First-principles data

formula  space group  system  theory  remark  result  experimental value
NiCr2O7 (nickel(II) dichromate)  R-3  -  r2SCAN+U  -  shear modulus of elasticity 25 GPa; Young's modulus 57 GPa  -
Rb2Ga2O(BO3)2  P21/c  neutral Ga vacancy, Ga-rich  r2SCAN  -  formation energy 8.65 eV  -
Ni3Al2Si  P4/mmm  -  a learned potential, on a structure that the potential relaxed and DFT didn't  -  equilibrium volume V0 from ML force field relaxation only (no DFT relaxation) 11.50 Å3/atom; E_f (MLIP energy and geometry, not DFT-relaxed) -0.578 eV per atom; ML-potential decomposition energy (negative if stable, structure relaxed by the potential and not by DFT) 42 meV per atom  -
Sb2S3  P-3m1  -  HSE06+D3  -  E_f -0.21 eV per atom  Sb2S3 (amorphous, orange): formation enthalpy = -36 kcal/mol (298 K)
Ti16Ru15Te  Fm-3m  -  r2SCAN  -  cell volume per atom 14.7 Å3/atom  -
KAgZnSiO4  Pc  (011) face  r2SCAN  -  surface energy γ 0.66 J/m²  -
NaY2BiS2  P-3m1  (01-13) surface  r2SCAN  -  surface energy γ 0.48 J/m²  -
MnFe6Al  Cmmm  -  r2SCAN  -  E_f -0.03 eV per atom  -
ZrRuIr2  P4/mmm  -  r2SCAN  -  bulk modulus 273 GPa  -
Y2Mg3N4  P63/mmc  -  r2SCAN  -  bulk modulus 138 GPa  -
Cs2SeS  P21/c  -  r2SCAN+rVV10  -  E_f -1.13 eV per atom  -
Bi3GaTa11NbO36  P1  -  r2SCANh  -  cell volume per atom 12.3 Å3/atom  -
Li2Ba(O2)2  C2/c  -  HSE06  -  calculated smallest direct gap 4.77 eV; calculated Eg^SOC 4.77 eV; crystallographic density Dx 4.13 g/cc; formation energy with respect to competing phases 74 meV per atom  -
ordered Cs0.5Na0.5Si3As3  P21/m  -  r2SCAN  -  magnetic moment 0.00 Bohr magnetons per atom  -
β-AgI  P63mc  -  r2SCAN+rVV10  -  shear modulus of elasticity 4 GPa; Young's modulus 12 GPa  shear modulus = 4.4 GPa (β), Young's modulus = 12 GPa (β)
Nb3OsO  Im-3  -  r2SCAN  -  magnetic moment 0.00 Bohr magnetons per atom  -
PbCdBr4  P2/c  -  a hybrid's calculation of manganese's light (HSE06 ΔSCF on r2SCAN+U's structure, scaled to measurement)  -  emission energy Eem of Mn²⁺ 2.01 eV  -
Dy2NiSn6  Cmmm  (131) face, no spin  r2SCAN  -  surface energy γ 0.91 J/m²  -
AlIr2O6  Cmmm  (010) face  r2SCAN  -  work function 6.63 eV  -
Nb4N5  P-4m2  -  r2SCAN  -  bulk modulus 283 GPa  -
Hg3Sb4Te4F28  P-1  -  HSE06  -  calculated bandgap energy 0.51 eV  -
YPt12Zn3  Im-3m  (321) face  r2SCAN  -  surface energy γ 1.84 J/m²  -
MgBe2P2  P-3m1  -  r2SCAN+rVV10  -  cell volume per atom 14.2 Å3/atom  -
CuTc2O8  P-1  -  r2SCAN+U+rVV10  -  maximum local magnetic moment 0.74 μB; magnetization 0.00 T; ferromagnetic stabilization energy relative to the lowest competing magnetic order -3 meV per magnetic atom  -
Cs6Pb5InBr18  P-1  (111) face  r2SCAN+rVV10  may be polar  surface energy γ 0.29 J/m²  -
BaSnTeO6  P312  -  r2SCAN  -  calculated bandgap energy 3.52 eV  -
omeiite (OsAs2)  Pnnm  -  r2SCAN  -  crystallographic density Dx 11.04 g/cc; formation energy with respect to competing phases -184 meV per atom; cohesive energy 4.90 eV per atom  density = 11.19 g/cm³ (marcasite, from X-ray cell)
Y11Al2Ge8  I4/mmm  -  r2SCAN  -  E_f -0.92 eV per atom  -
Ba7CuNb16O48  Pm  -  r2SCANh  -  cell volume per atom 13.5 Å3/atom  -
CsSH  Pnna  -  HSE06  -  calculated smallest direct gap 4.58 eV; calculated Eg^SOC 4.58 eV; crystallographic density Dx 3.40 g/cc; formation energy with respect to competing phases 9 meV per atom  -
pyrite-type MgSe2  -  -  r2SCAN  -  electronic part of the relative permittivity at the r²SCAN level 6.42  -
ZrAl2Ge  Pmma  -  r2SCAN  -  bulk modulus 104 GPa  -